* α-BeCl2 [Ibam], neutral Be vacancy, 30-atom cell: PBEsol+D3(BJ) calculated widest band gap in the vicinity of the Fermi level 5.674 eV, calculated ε(lowest unoccupied) − ε(highest occupied) 0.587 eV
* monoclinic CsO3Cl [P21/m, No. 11]: LDA calculated widest band gap in the vicinity of the Fermi level 5.433 eV, calculated ε(lowest unoccupied) − ε(highest occupied) 5.433 eV
* trigonal tritin tetranitride (Sn3N4) [P31c, No. 159], substitutional cerium on the tin site (site 1 of 2), site fraction 1/12: HSE06 calculated widest band gap in the vicinity of the Fermi level 1.623 eV, calculated ε(lowest unoccupied) − ε(highest occupied) 1.623 eV [measured: undoped Sn3N4 (γ, spinel, Fd-3m): band gap = 1.55 eV]
* ordered InTe0.25Se0.25S0.5, neutral tellurium-on-sulfur antisite (site 1 of 2) in a sheet, supercell size: 32 atoms: HSE06@PBE calculated widest band gap in the vicinity of the Fermi level 2.094 eV, calculated ε(lowest unoccupied) − ε(highest occupied) 2.094 eV
* matlockite (PbFCl) [P4/nmm, No. 129], neutral fluorine vacancy, supercell size: 24 atoms: LDA calculated widest band gap in the vicinity of the Fermi level 2.381 eV [measured: undoped PbFCl (P4/nmm): band gap = 5.2 eV (single crystal, reflection spectroscopy)]
* hexagonal ordered InGa0.5Al0.5O3 [P-6m2, No. 187], neutral aluminum-on-indium antisite, supercell size: 30 atoms: HSE06@PBE calculated widest band gap in the vicinity of the Fermi level 3.420 eV, calculated ε(lowest unoccupied) − ε(highest occupied) 3.420 eV
* trigonal HfSiC2 [P3m1, No. 156]: PBE0 calculated widest band gap in the vicinity of the Fermi level 2.631 eV, calculated ε(lowest unoccupied) − ε(highest occupied) 2.631 eV
* trigonal InGaAlP3 [P3m1, No. 156]: HSEsol calculated widest band gap in the vicinity of the Fermi level 1.933 eV, calculated ε(lowest unoccupied) − ε(highest occupied) 1.933 eV
* monoclinic Cd3SeTe2 [Pm, No. 6]: HSE06@PBE calculated widest band gap in the vicinity of the Fermi level 1.206 eV, calculated ε(lowest unoccupied) − ε(highest occupied) 1.206 eV
* orthorhombic LaSO [Cmce, No. 64]: HSE06 calculated widest band gap in the vicinity of the Fermi level 2.474 eV, calculated ε(lowest unoccupied) − ε(highest occupied) 2.474 eV [measured: optical gap = 2.56 eV (the onset of absorption within the sulphur pairs, at an unstated temperature, by diffuse reflectance, on a powder)]
* monoclinic ordered Mg0.8Cd0.2Se [Cm, No. 8]: r²SCAN+rVV10 calculated widest band gap in the vicinity of the Fermi level 2.212 eV, calculated ε(lowest unoccupied) − ε(highest occupied) 2.212 eV
* monoclinic Si2CO6 [C2, No. 5]: HSE06@PBE calculated widest band gap in the vicinity of the Fermi level 8.275 eV, calculated ε(lowest unoccupied) − ε(highest occupied) 8.275 eV
* hexagonal CsVBr3 [P63/mmc, No. 194], neutral cesium vacancy, supercell size: 30 atoms: r2SCAN (remark: not the ground state) calculated widest band gap in the vicinity of the Fermi level 1.505 eV, calculated ε(lowest unoccupied) − ε(highest occupied) 0.000 eV
* tetragonal BeZnO2 [I-42d, No. 122]: PBE calculated widest band gap in the vicinity of the Fermi level 2.691 eV, calculated ε(lowest unoccupied) − ε(highest occupied) 2.691 eV
* 2H-WSe2 [P63/mmc], neutral H interstitial, under +0.8% of biaxial strain in the (0001) plane, 24-atom cell: vdW-DF-cx calculated widest band gap in the vicinity of the Fermi level 0.530 eV, calculated ε(lowest unoccupied) − ε(highest occupied) 0.000 eV [measured: undoped WSe2 (2H, P63/mmc): band gap = 1.3 eV (time-resolved ARPES)]
* W3MoO12 [P4mm]: HSE03 calculated widest band gap in the vicinity of the Fermi level 0.897 eV, calculated ε(lowest unoccupied) − ε(highest occupied) 0.897 eV
* cubic BaSnO3 [Pm-3m]: HSE06@PBE calculated widest band gap in the vicinity of the Fermi level 2.090 eV, calculated ε(lowest unoccupied) − ε(highest occupied) 2.090 eV [measured: band gap = 3.1 eV (perovskite)]
* tetragonal ordered Sr0.5Ca1.5HgSn [P-4m2, No. 115], neutral strontium-on-calcium antisite (site 2 of 3), supercell size: 32 atoms: PBE0@PBE calculated widest band gap in the vicinity of the Fermi level 0.759 eV, calculated ε(lowest unoccupied) − ε(highest occupied) 0.759 eV
* trigonal ordered MoS0.5Se1.5 [P3m1, No. 156], substitutional vanadium on the molybdenum site (next to 6 Se), site fraction 1/8: PBE+D3(BJ) (remark: doubtful: the moment doesn't fit the electron count, so bands are partly filled on this k-mesh) calculated widest band gap in the vicinity of the Fermi level 0.487 eV, calculated ε(lowest unoccupied) − ε(highest occupied) 0.000 eV
* rhombohedral ordered LiTa0.5Nb0.5O3 [R3, No. 146], substitutional tungsten on the niobium site, site fraction 1/4: HSE06@PBE calculated widest band gap in the vicinity of the Fermi level 4.178 eV, calculated ε(lowest unoccupied) − ε(highest occupied) 1.417 eV, M_tot per cell 1 μB, maximum site-projected spin moment 0.581 μB
* Sn2Ge3SiN8 [C2]: PBEsol+D3 calculated widest band gap in the vicinity of the Fermi level 1.058 eV, calculated ε(lowest unoccupied) − ε(highest occupied) 1.058 eV
* rhombohedral BiSbSe3 [R3m, No. 160], neutral bismuth-on-antimony antisite, -0.5% biaxial strain in the (0001) plane, 35-atom supercell: PBE0 calculated widest band gap in the vicinity of the Fermi level 0.938 eV, calculated ε(lowest unoccupied) − ε(highest occupied) 0.938 eV
* monoclinic ordered Sn0.2Ge0.8Se0.2Te0.8 [Cm, No. 8]: LDA calculated widest band gap in the vicinity of the Fermi level 0.559 eV, calculated ε(lowest unoccupied) − ε(highest occupied) 0.559 eV
* rhombohedral AlGaNP [R3m, No. 160], neutral aluminum-on-phosphorus antisite, supercell size: 28 atoms: HSE06+D4 calculated widest band gap in the vicinity of the Fermi level 0.825 eV, calculated ε(lowest unoccupied) − ε(highest occupied) 0.825 eV
* orthorhombic ordered Y2Se0.5S0.5Te2 [Imm2, No. 44]: PBE calculated widest band gap in the vicinity of the Fermi level 0.623 eV, calculated ε(lowest unoccupied) − ε(highest occupied) 0.623 eV
* triclinic ordered In0.4Al0.6Sb [P1, No. 1], neutral indium-on-aluminum antisite (site 1 of 3), supercell size: 30 atoms: HSEsol calculated widest band gap in the vicinity of the Fermi level 0.961 eV, calculated ε(lowest unoccupied) − ε(highest occupied) 0.961 eV
* alpha-trigermanium tetranitride, substitutional silicon on the germanium site (site 2 of 2), site fraction 1/12: HSE06 calculated widest band gap in the vicinity of the Fermi level 3.893 eV, calculated ε(lowest unoccupied) − ε(highest occupied) 3.893 eV
* rhombohedral Ge3Si11 [R3m, No. 160]: SCAN calculated widest band gap in the vicinity of the Fermi level 0.766 eV, calculated ε(lowest unoccupied) − ε(highest occupied) 0.766 eV
* zinc-blende GaP [F-43m], neutral P-on-Ga antisite, 32-atom cell: HSE06@PBE calculated widest band gap in the vicinity of the Fermi level 0.958 eV, calculated ε(lowest unoccupied) − ε(highest occupied) 0.528 eV [measured: undoped GaP (cubic, F-43m): band gap = 2.26 eV (300 K)]
* ScGaO3 [R3c], neutral Li interstitial, 40-atom cell: LDA calculated widest band gap in the vicinity of the Fermi level 3.718 eV, calculated ε(lowest unoccupied) − ε(highest occupied) 0.000 eV
* gallium mononitride (GaN), neutral interstitial lithium, +4.5% biaxial strain in the (0001) plane, 36-atom supercell: LDA calculated widest band gap in the vicinity of the Fermi level 1.202 eV, calculated ε(lowest unoccupied) − ε(highest occupied) 0.000 eV [measured: undoped GaN (P63mc): band gap = 3.36 eV (300 K, direct)]
* trigonal MgAlInTiN4 [P3m1, No. 156], neutral nitrogen vacancy (next to 1 Al, 1 In and 3 Mg), supercell size: 32 atoms: HSEsol calculated widest band gap in the vicinity of the Fermi level 1.066 eV, calculated ε(lowest unoccupied) − ε(highest occupied) 0.000 eV, M_tot per cell 0.999 μB, maximum site-projected spin moment 0.235 μB